DFT results

1. Ni<sub>2</sub>Fe (Fd-3m): LDA calculated bandgap energy 0.00 eV
2. Na<sub>3</sub>H<sub>6</sub>TaO<sub>7</sub> (R3), +2.4% biaxial strain parallel to (0001), zero out-of-plane strain: PBE calculated bandgap energy 4.22 eV
3. ordered CsPbI<sub>1.5</sub>Br<sub>1.5</sub> (Pmm2): revPBE calculated bandgap energy 1.49 eV; vs lab value: CsPbI1.5Br1.5 (alloy, Pnma): band gap = 2.17 eV (film, 295 K, optical absorption)
4. Cd<sub>2</sub>Cu<sub>2</sub>N (P4/mmm), external pressure of 6 GPa: PBEsol+D3(BJ) calculated bandgap energy 0.00 eV
5. Cd<sub>6</sub>S<sub>3</sub>SeTe<sub>2</sub> (P3m1): PW91 (remark: doubtful: so small a gap may close between the k-points) calculated bandgap energy 0.02 eV
6. ZrCaO<sub>3</sub> (P4mm): HSE06@PBE calculated bandgap energy 5.14 eV
7. Ni<sub>2</sub>LuB<sub>2</sub>C (I4/mmm), external pressure of 2 GPa: PBEsol calculated bandgap energy 0.00 eV; vs lab value: Ni2LuB2C (I4/mmm) at ambient pressure: band gap = 0 eV (a metal, no gap)
8. In<sub>6</sub>PAs<sub>5</sub> (P3m1), (0001)-plane biaxial strain: +2.4%: r²SCAN+D3(BJ)-ATM (remark: doubtful: the gap is so narrow that the bands may be crossed or inverted) calculated bandgap energy 0.09 eV
9. ReMoSe<sub>4</sub>, freestanding sheet, uniaxial strain of +0.8% in the sheet plane, transverse to the shortest primitive vector: PBEsol calculated bandgap energy 0.00 eV
10. Mo<sub>5</sub>Sr<sub>5</sub>Si<sub>6</sub> (Cm): PBEsol calculated bandgap energy 0.00 eV
11. MoWTaAs<sub>3</sub> (Amm2): LDA calculated bandgap energy 0.00 eV
12. ZrSc<sub>2</sub>SrO<sub>6</sub> (R32): PBEsol calculated bandgap energy 3.10 eV